DFT results

Within PBE0, monoclinic ordered Si0.5Ge0.375Sn0.125 (Cm) (+2.4% uniaxial strain along [010]) is found to have a calculated electronic band gap of 1.43 eV. Within PBE+D3(BJ), rhombohedral ordered AlTe0.5Se0.5 (R3m) is found to have a volume per atom of 27.5 Å³ per atom. Within PBEsol, cubic indium (Im-3m) is found to have a volume per atom of 26.1 Å³ per atom. In the lab, In (I4/mmm) shows a volume of 26.02 Å³/atom (diffraction). monoclinic Zr7C3N4 (C2/m) (+1.6% biaxial strain in the (001) plane, other dimensions held) was studied in PBE, where its density of states within about 0.4 eV of the Fermi energy equals 0.278 states/eV per atom, its strain energy equals 10.93 meV atom⁻¹ and its average in-plane stress (tensile positive) equals 8.621 GPa. A 2D form of BiSbSeTe2 (+3.2% uniaxial strain in its plane, at right angles to a shortest lattice vector) was studied in HSE06@PBE (remark: doubtful), where its electron affinity χ equals 4.65 eV. tetragonal SrHg2PAs (P4mm) was studied in PET-OMAD-S (machine-learned potential), where its enthalpy of formation equals -0.29 eV atom⁻¹. Tl3VSe4 (I-43m) was studied in PBEsol, where its calculated minimum direct band gap equals 1.508 eV. orthorhombic CdZnGeO4 (Imma) was studied in PBEsol (remark: doubtful), where its directionally averaged hole effective mass (harmonic mean) equals 2.721 m_e. Within PBEsol, HfMo (P-6m2) is found to have a density of states within about 0.2 eV of the Fermi energy of 0.870 states/eV per atom. InGaO3 (R-3) (-1.6% uniaxial strain along [1-100]) was studied in HSE06, where its calculated minimum direct band gap equals 3.260 eV. In the lab, unstrained InGaO3 (β-Ga2O3 type, C2/m) shows a band gap of 3.3 eV (approximate). Within HSE03, BAlP2 (P3m1) is found to have a calculated electronic band gap of 0.98 eV. Within SevenNet-0 (machine-learned potential), rhombohedral ordered Si0.1Ge0.9 (R3m) is found to have a bulk modulus of 49 GPa. CrSi2 (P6422) (+1.2% uniaxial strain along [0001]) was studied in PBEsol (remark: without LO-TO splitting), where its ω_max(Γ) equals 475 cm^-1. When unstrained CrSi2 (P6422) is measured, the highest zone-centre phonon is 456 cm⁻¹ (single crystal, 295 K, circularly polarised Raman). monoclinic ordered Ta0.5Nb0.5As0.5P0.5 (Cm) (+2.4% uniaxial strain along [010]) was studied in PBE, where its volume per atom equals 16.9 Å³ per atom. cubic HgMnSi (F-43m) was studied in PBE (remark: not the ground state; without LO-TO splitting), where its ω_max(Γ) equals 194 cm^-1. Within PBE, tetragonal ordered Hf0.5Ti0.5N (P4/mmm) (on the lattice of HfZrN2) (remark: without LO-TO splitting) is found to have an ω_max(Γ) of 438 cm^-1. rhombohedral AgBiSeTe (R3m) (-2.4% biaxial strain in the (11-20) plane) was studied in PBEsol, where its calculated minimum direct band gap equals 0.769 eV. rock-salt CrN (Fm-3m) was studied in LDA (remark: not the ground state), where its magnetic moment per atom equals 0.61 μ_B/atom. Within GFN1-xTB (tight binding), rhombohedral HfTi6C7 (R-3m) (-3% biaxial strain in the (0001) plane) is found to have a volume per atom of 9.7 Å³ per atom. Within HSE06@PBE, monoclinic ordered W0.5Mo0.5S1.25Se0.75 (Pm) (-1.2% uniaxial strain along [100]) is found to have a calculated electronic band gap of 1.25 eV. tetragonal Ba2ZrSnO6 (P4/mmm) was studied in PBEsol, where its enthalpy of formation equals -2.90 eV atom⁻¹. Within revPBE+D3(BJ), wurtzite beryllia is found to have a volume per atom of 6.9 Å³ per atom. When it is measured, the volume is 6.90 Å³/atom (diffraction). orthorhombic ordered Si1.5Ge0.5C (Imm2) (-3% biaxial strain in the (001) plane) was studied in r2SCAN, where its volume per atom equals 12.6 Å³ per atom. orthorhombic ordered Ba0.5Sr0.5ZrO3 (Amm2) (+1.2% uniaxial strain along [001]) was studied in PBEsol, where its calculated electronic band gap equals 3.23 eV.